| Compound | Space group | System | experiment | Method | Remark | Result |
|---|---|---|---|---|---|---|
| K₄TlCs₃S₄ | Pm, no. 6 | - | - | TASK | - | median energy of the optical transitions 7.997 eV |
| B2 CoTi | - | Pb at the Co position, 1 in 16 | - | r2SCAN+rVV10 | - | density of states within about 0.4 eV of the Fermi level 0.707 states/eV per atom; spin polarisation near the Fermi level 59.76 %; net spin moment of the cell 15.07 μB; largest spin moment on one atom 1.533 μB |
| Rh₂LaSrN₂ | P-4m2, no. 115 | P at the N position, 1 in 8 | - | MACE-MPA-0 (machine-learned potential) | - | substitution energy -0.02 eV |
| Mn3Co2 | C2/m | (100) surface, 8.2 Å film | - | PBEsol | doubtful | mean distance to the nearest neighbour 2.333 Å; distance between the film's outermost nuclei 7.405 Å; shortest distance between two atoms 2.302 Å |
| ordered PtSe₁.₅Te₀.₅ | P2/m, no. 10 | two-dimensional (2D) nanosheet, 1 layer | - | optB88-vdW | - | electron affinity 4.74 eV |
| Mo₂ZrSe₄Te₂ | - | neutral Mo vacancy defect (next to 3 Se and 3 Te) in a sheet, 27-atom cell | - | r²SCAN | - | density of states within about 0.4 eV of the Fermi level 0.394 states/eV per atom |
| α-MoNiO₄ | - | - | ordered moment 1.62 μB (for Ni, 1.5 K, neutron powder diffraction) | r²SCAN | - | largest spin moment on one atom 1.659 μB |
| Zr₄AsSe₂S₃ | C2/m, no. 12 | - | - | HSE06 | doubtful: it includes the strain energy of another functional's geometry | formation energy -1.58 eV per atom |
| Pd₇SiAl₈ | I4/mmm, no. 139 | close pair | - | r2SCAN+SOC | doubtful: it includes the strain energy of another functional's geometry | interaction energy of the pair (negative for attraction) 0.453 eV |
| Y2ZnAl | P4/mmm | (110) surface, 10.0 Å film | - | r2SCAN+SOC | - | density of states within about 0.2 eV of the Fermi level 0.848 states/eV per atom |
| Sn₃Ge₅Se₅Te₃ | Pm, no. 6 | neutral Sn vacancy defect (next to 2 Se and 1 Te), 32-atom cell | - | HSEsol | - | calculated widest gap near the Fermi level 0.484 eV; calculated gap between filled and empty levels 0.000 eV |
| Si3CO8 | C2 | - | - | B3PW91 | - | calculated band gap 8.43 eV |
| Bi₃AgO₄Br₂ | Amm2, no. 38 | neutral Br vacancy defect (20-fold site), 30-atom cell | - | r²SCAN | - | mean outward shift of the defect site's first shell of neighbours 0.002 Å; largest shift of a host atom 0.077 Å |
| Pb₃SSe₂ | P2₁/m, no. 11 | - | - | r²SCAN | - | volume 28.5 Å³ per atom |
| Ta₂ZrN | P4/nmm, no. 129 | (100) face, 4.9 Å film | - | HSE06 | doubtful: it includes the strain energy of another functional's geometry | surface energy 2.62 J/m² |
| ThCr2Si2-type Ru₂BaAs₂ | - | (101) face, 3.9 Å film | - | vdW-DF | - | ionization potential 3.88 eV |
| CV₂ | P-3m1, no. 164 | Bi at the vanadium position, 1 in 18 | - | r2SCAN+rVV10 | - | density of states within about 0.4 eV of the Fermi level 0.506 states/eV per atom |
| In4AlAs5 | I-4 | (100) surface, 19.0 Å film | - | PBEsol | - | electron affinity 3.95 eV |
| Heusler AlPd₂Sc | Fm-3m, no. 225 | Si at the Al position, 1 in 8 | - | mBEEF | - | density of states within about 0.4 eV of the Fermi level 0.456 states/eV per atom |
| ReMoS₄ | Cm, no. 8 | two-dimensional (2D) nanosheet, 2 layers | - | HSE06+D3(BJ) | - | calculated smallest direct gap 1.211 eV |
| AgGe2As3 | Cc | Sb substituting for As (site 1 of 3), 1 in 18 | - | SCAN+rVV10 | - | calculated gap between filled and empty levels 0.000 eV |
| NiSr₈Ba₆ | R-3, no. 148 | - | - | MACE-MPA-0 (machine-learned potential) | - | formation energy -0.01 eV per atom |
| Zr₆N₅ | C2/m, no. 12 | O at the N position (site 1 of 3), 1 in 15 | - | r2SCAN+D3(BJ)-ATM | - | density of states within about 0.4 eV of the Fermi level 0.370 states/eV per atom |
| Pd₄Pt₅Ru | P4/mmm, no. 123 | - | - | PET-OMAD-S (machine-learned potential) | - | lowest optical phonon at the zone centre (negative if imaginary) 34.64 cm⁻¹ |